## SnHfO4 (Cmmm), +1% biaxial strain parallel to (001)
DFT (PBE) results
volume: 12.9 Å³ per atom

## VHfS4, two-dimensional structure
DFT (PBEsol) results
density of states within about 0.2 eV of the Fermi level: 0.466 states/eV per atom
spin polarisation near the Fermi level: 77.49 %
largest spin moment on one atom: 0.976 μB

## Cu8NiPt3 (Pmmm)
DFT (PBEsol) results
volume: 12.3 Å³ per atom

## SnSi3 (P3m1), on the lattice of GeSi3
rSCAN results
density of states within about 0.2 eV of the Fermi level: 0.081 states/eV per atom

## TaNbTi2Si4 (Pmmm), -0.8% biaxial strain parallel to (010)
DFT (PBE) results
longest distance from Si to its first shell of neighbours: 2.989 Å
strain normal to the (010) plane: 0.673 %

## Zn2SSe (P-4m2), +2.4% biaxial strain in the (110) plane
HSE06 hybrid DFT results
calculated smallest direct gap: 2.445 eV

## Ba2SrSi6N2O12 (P3)
HSE06@PBE results
calculated band gap: 6.34 eV

## Fe5Ga3Al2 (C2/m)
r2SCAN meta-GGA results
magnetic moment: 1.20 μB per atom

## FeB-type HfSi, -3% (001) biaxial strain, out-of-plane dimension fixed
DFT (PBE) results
density of states within about 0.2 eV of the Fermi level: 0.236 states/eV per atom
energy relative to the unstrained cell: 38.19 meV/atom
mean in-plane stress, positive in tension: -12.73 GPa

## HfGeO4 (P-42_1m)
DFT (PBEsol) results
electron effective mass: 0.42 electron masses

## ScYN2 (P4/mmm)
DFT (PBEsol) results
shear modulus (Hill average): 141.1 GPa
Young's modulus (Hill average): 338.0 GPa
elastic constant C11: 372.5 GPa
elastic constant C12: 93.80 GPa
elastic constant C13: 90.99 GPa
elastic constant C33: 380.7 GPa

## ScGa2AlO6 (R3)
HSE06 hybrid DFT results
calculated smallest direct gap: 5.629 eV

## In3Ag7 (P3m1), uniaxial strain ∥ [0001]: +0.8%
DFT (PBE) results
remark: doubtful: the k-mesh, or the interpolation on it, may be too coarse
lattice constant a: 3.046 Å
lattice constant c: 25.34 Å
density: 8.966 g/cm³
mean distance to the nearest neighbour: 2.968 Å
shortest distance from In to its first shell of neighbours: 3.046 Å
longest distance from In to its first shell of neighbours: 3.783 Å

## InScO3 (R32), at a pressure of 8 GPa
DFT-LDA results
calculated smallest direct gap: 3.234 eV

## GaIn2Li4As (R-3m), uniaxial strain ∥ [11-20]: +1.6%
DFT (PBEsol) results
mean transverse strain: -0.497 %

## Al3P2As (P3m1), uniaxial strain ∥ [0001]: +1%
GFN1-xTB (tight binding) results
volume: 21.6 Å³ per atom

## Zn4GeSiO8 (I-4)
DFT (PBE) results
calculated band gap: 2.26 eV

## PdCoFe (I4mm)
DFT-LDA results
magnetic moment: 1.62 μB per atom

## ZnMgGeSb2 (P-6m2)
DFT-LDA results
density of states within about 0.2 eV of the Fermi level: 0.356 states/eV per atom

## AlN (F-43m), +1.5% uniaxial strain along [111], other dimensions held
B3PW91 results
calculated smallest direct gap: 5.707 eV
experiment: AlN (F-43m): smallest direct gap 5.93 eV (film, spectroscopic ellipsometry)

## GeCdZn4O6 (Cm)
SevenNet-l3i5 (machine-learned potential) results
shear modulus (Hill average): 22.50 GPa
Young's modulus (Hill average): 62.79 GPa
Poisson's ratio (Hill average): 0.395
longitudinal speed of sound in a polycrystal: 4.872 km/s
transverse speed of sound in a polycrystal: 2.027 km/s
elastic Debye temperature: 285.2 K

## orthorhombic tridymite (SiO2) (C222_1)
Tersoff (force field) results
volume: 15.7 Å³ per atom
experiment: volume 15.08 Å³/atom (diffraction)

## L12 Zn3Ti
DFT (PBEsol) results
elastic constant C44: 86.48 GPa
Poisson's ratio (Hill average): 0.309
longitudinal speed of sound in a polycrystal: 5.094 km/s
transverse speed of sound in a polycrystal: 2.678 km/s
elastic Debye temperature: 367.2 K

## NbTiSiGe (Pmm2), -2% biaxial strain parallel to (001)
DFT (PBE) results
density of states within about 0.2 eV of the Fermi level: 0.548 states/eV per atom
energy relative to the unstrained cell: 13.68 meV/atom
mean in-plane stress, positive in tension: -6.919 GPa